Simulation summary

Measurements on CoCr2O4 (Fd-3m) find a band gap of 2.5 eV (single crystal, 10 K, optical conductivity onset from reflectivity). With r²SCAN+D3, we obtain for spinel CoCr2O4 (space group Fd-3m) (remark: D3 may have made this false) a computed minimum direct band gap of 1.68 eV.
With HSE06+D3, we obtain for monoclinic WCl4 (space group C2/m, #12) a computed minimum direct band gap of 1.27 eV.